formula; space group; system; functional; remark; result; lab value
intermetallic MnFePt6; #225; -; PET-OMat-S (machine-learned potential); not the ground state; lowest optical phonon at the zone centre (negative if imaginary) 60.16 cm⁻¹; -
L10 NiFe; -; -; EAM (force field); without LO-TO splitting; highest zone-center phonon frequency 512 cm⁻¹; -
Mg2Br3I; #156; P = 1 GPa; GW (G0W0@LDA); -; calculated band gap 4.7 eV; -
In4Te2SeS; #156; -; PBE+D3(BJ); -; formation energy -0.4 eV per atom; -
BaCdSn2O6; R3; -; DFT (PBE); -; formation energy -1.8 eV per atom; -
HfTaSi4 (hafnium tantalum silicide); #22; -; LDA (VWN); -; density of states within about 0.2 eV of the Fermi level 0.220 states/eV per atom; -
SnMg2GeO6; #146; -; DFT (r2SCAN); -; mean electron effective mass 0.29 electron masses; -
1T-FeCl2; -; -2% isotropic strain within the (0001) plane; rev-vdW-DF2; -; volume 20 Å³ per atom; unstrained FeCl2 (R-3m): volume 21.91 Å³/atom (diffraction)
anti-NiAs-type NbN; -; -; DFT (r2SCAN); doubtful; mean Fermi velocity 4.196 10⁵ m/s; -
HfZrTiGeO8; I-4; +2% biaxial strain in the (001) plane; rSCAN; -; calculated band gap 3.4 eV; -
GdCuSb2 (gadolinium copper antimonide); #129; -1% isotropic strain within the (100) plane; DFT (PBE); -; volume 23 Å³ per atom; -
Sn2PtS6; P-3m1; -; PW91; -; calculated band gap 0.6 eV; -
HgIn2Se4 (mercury indium selenide); #82; -; PET-OMAD-S (machine-learned potential); -; formation energy -0.4 eV per atom; -
Se; #152; -; DFT (PBEsol); -; "elastic constant C33 103.4 GPa; elastic constant C44 38.31 GPa; Poisson's ratio (Hill average) 0.224; transverse speed of sound in a polycrystal 1.898 km/s; elastic Debye temperature 216.6 K"; "C33 83.6 GPa (single crystal), C44 14.9 GPa (hexagonal, single crystal, 300 K), Poisson's ratio 0.27, Debye temperature 150 K (hexagonal); Se (amorphous): transverse speed of sound 0.96 km/s (290 K)"
wurtzite InSb; P63mc; -; DFT-LDA; -; bulk modulus 47 GPa; InSb (zincblende, F-43m): bulk modulus 47 GPa
intermetallic Ag3Cu3Al2; #6; -; DFT (PBE); -; volume 15 Å³ per atom; -
HgBe7Te8 (mercury beryllium telluride); #6; -; DFT (r2SCAN); -; formation energy -0.4 eV per atom; -
hcp Hf; -; P = 3 GPa; DFT (PBE); -; "density of states within about 0.2 eV of the Fermi level 0.784 states/eV per atom; mean Fermi velocity 3.639 10⁵ m/s"; -
In4ScAlN6 (indium scandium aluminum nitride); #156; P = 15 GPa; PET-OMat-S (machine-learned potential); without LO-TO splitting; highest zone-center phonon frequency 796 cm⁻¹; -
CuBS2; I-42d; +1.2% biaxial strain in the (001) plane; DFT-LDA; -; mean electron effective mass 0.43 electron masses; -
NbMoAs2 (niobium molybdenum arsenide); #187; sheared by +3.6% between the [1-100] and [11-20] axes; PET-OMat-S (machine-learned potential); -; "energy relative to the unstrained cell 4.426 meV/atom; shear stress 2.333 GPa"; -
tetragonal rutile SnO2; -; -; DFT (PBE); -; volume 12 Å³ per atom; volume 11.92 Å³/atom (diffraction)
Co8Sb3As; #99; FM ordering; optB86b-vdW; -; net magnetic moment 0.5 μB per atom; -
ZrHf2GeSi2N8; #5; uniaxial strain ∥ [010]: +2%; DFT (PBEsol); -; "lattice constant a 9.287 Å; lattice constant b 7.556 Å; lattice constant c 6.571 Å; density 6.834 g/cm³; mean distance to the nearest neighbour 1.812 Å; shortest distance from Si to its first shell of neighbours 1.712 Å"; -